Computed values

At the DFT-r2SCAN level, Li3Cu2SbO6 (C2/m) shows a largest atomic moment of 0.66 μB, a magnetisation of 0.00 T and a lead of parallel spins over the best other order of -2 meV per magnetic atom. Experiment gives FeO(OH) (Pnma) an ordered moment of 3.8 μB (powder, for Fe, quoted from Bocquet and Kennedy). Experiment gives FeO(OH) (α, goethite, Pnma) a saturation magnetisation of 0.0025 T (298 K, approximate, weak ferromagnetism of antiferromagnet). At the r2SCAN+U level, FeO(OH) (P212121) shows a largest atomic moment of 3.92 μB, a magnetisation of 0.00 T and a lead of parallel spins over the best other order of -184 meV per magnetic atom. According to DFT-r2SCAN, Fe3O2(SO4)2 (P-1) has a largest atomic moment of 3.80 μB, a magnetisation of 0.27 T, a size of the spin polarisation at Fermi level of 100 % and a lead of parallel spins over the best other order of -149 meV per magnetic atom. At the r2SCAN+U level, TaMoO4 (I4_1md, No. 109) shows a largest atomic moment of 1.69 μB, a magnetisation of 0.00 T and a lead of parallel spins over the best other order of -9.1 meV per magnetic atom. At the DFT-r2SCAN level, Fe2RuP (I-4) shows a largest atomic moment of 2.80 μB, a magnetisation of 1.32 T, a size of the spin polarisation at Fermi level of 9 % and a lead of parallel spins over the best other order of 60 meV per magnetic atom. According to DFT-r2SCAN, CrVAsO6 (P312, No. 149) has a largest atomic moment of 2.43 μB, a magnetisation of 0.00 T and a lead of parallel spins over the best other order of -11.6 meV per magnetic atom. According to r2SCAN+rVV10, Na2RuIrO6 (R3) (remark: the magnetic order is undecided) has a largest atomic moment of 1.27 μB and a magnetisation of 0.00 T. According to r2SCAN+rVV10, lanthanum diiodide (P2_1/m, No. 11) has a largest atomic moment of 0.40 μB, a magnetisation of 0.00 T and a lead of parallel spins over the best other order of -4 meV per magnetic atom. At the r2SCAN+rVV10 level, Ba5In2Sb (I4/mcm, No. 140) (remark: the magnetic order is undecided) shows a largest atomic moment of 0.07 μB, a magnetisation of 0.04 T, a size of the spin polarisation at Fermi level of 17 % and a lead of parallel spins over the best other order of 3.7 meV per magnetic atom. At the DFT-r2SCAN level, La2AgTl (P4/mmm, No. 123) shows a largest atomic moment of 0.15 μB, a magnetisation of 0.06 T, a size of the spin polarisation at Fermi level of 18 % and a lead of parallel spins over the best other order of 11.6 meV per magnetic atom. At the DFT-r2SCAN level, K2MnPF (P4/nmm) shows a largest atomic moment of 3.80 μB, a magnetisation of 0.00 T and a lead of parallel spins over the best other order of -524 meV per magnetic atom. Measurements on FeF3 (Fd-3m) find an ordered moment of 3.32 μB (for Fe, by neutron scattering). Measurements on FeF3 (R-3c) find a saturation magnetisation of 0.004 T (300 K). According to r2SCAN+U, FeF3 (Pmmm) has a largest atomic moment of 4.09 μB, a magnetisation of 0.00 T and a lead of parallel spins over the best other order of -138 meV per magnetic atom. At the DFT-PBE level, Sr2CuF6 (Cmce, No. 64) shows a largest atomic moment of 0.70 μB, a magnetisation of 0.08 T and a lead of parallel spins over the best other order of 0.0 meV per magnetic atom. According to DFT-r2SCAN, Co2Si3 (P-4c2, No. 116) has a largest atomic moment of 0.51 μB, a magnetisation of 0.19 T, a size of the spin polarisation at Fermi level of 19 % and a lead of parallel spins over the best other order of 10 meV per magnetic atom. According to DFT-r2SCAN, NiMo2O7 (P21) has a largest atomic moment of 1.58 μB, a magnetisation of 0.00 T and a lead of parallel spins over the best other order of -1 meV per magnetic atom. Experiment gives TbCrO3 (Pnma) an ordered moment of 8.38 μB (for Tb, neutron diffraction). According to DFT-PBE, perovskite terbium orthochromite (remark: 4f moments left out) has a largest atomic moment of 2.25 μB, a magnetisation of 0.00 T and a lead of parallel spins over the best other order of -46 meV per magnetic atom. According to DFT-r2SCAN, NaFe2TiO6 (C2) (remark: the magnetic order is undecided) has a largest atomic moment of 3.87 μB, a magnetisation of 0.65 T and a lead of parallel spins over the best other order of 0.0 meV per magnetic atom. According to DFT-r2SCAN, K2Ni2O3 (I4/mmm, No. 139) has a largest atomic moment of 1.24 μB, a magnetisation of 0.00 T and a lead of parallel spins over the best other order of -187 meV per magnetic atom. Experiment gives NaFeO2 (R-3m) a saturation moment per atom of 1.25 μB (in a saturating field, pulsed-field magnetization to 25 T). Experiment gives NaFeO2 (β, Pna21) an ordered moment of 4.2 μB (for Fe, 290 K). At the r2SCANh level, α-sodium ferrite shows a largest atomic moment of 4.03 μB, a magnetisation of 1.39 T and a lead of parallel spins over the best other order of 17 meV per magnetic atom. At the r2SCAN+U level, Pb3FeAs8O24 (P2/m) (remark: the magnetic order is undecided) shows a largest atomic moment of 3.64 μB, a magnetisation of 0.11 T and a lead of parallel spins over the best other order of 0.0 meV per magnetic atom. Experiment gives CuSeO3 (Pnma) a saturation moment per atom of 0.14 μB (powder, magnetometry). Experiment gives CuSeO3 (monoclinic, P21/c) an ordered moment of 0.46 μB (for Cu, 1.5 K, neutron diffraction). According to DFT-r2SCAN, perovskite CuSeO3 (Pnma) has a largest atomic moment of 0.66 μB, a magnetisation of 0.20 T and a lead of parallel spins over the best other order of 4 meV per magnetic atom. At the DFT-PBE level, CsRuO4 (I41/a) shows a largest atomic moment of 0.36 μB, a magnetisation of 0.09 T, a size of the spin polarisation at Fermi level of 100 % and a lead of parallel spins over the best other order of 5 meV per magnetic atom. At the r2SCAN+rVV10 level, BaFe3O6 (Cmcm, No. 63) (remark: the magnetic order is undecided) shows a largest atomic moment of 3.80 μB, a magnetisation of 0.33 T and a lead of parallel spins over the best other order of -60 meV per magnetic atom. At the DFT-HSE06 level, KPdF3 (Pnma, No. 62) shows a largest atomic moment of 1.39 μB and a magnetisation of 0.00 T. At the r2SCAN+rVV10 level, Gd2WO6 (Ccce, No. 68) shows a largest atomic moment of 6.84 μB, a magnetisation of 0.00 T and a lead of parallel spins over the best other order of -4 meV per magnetic atom.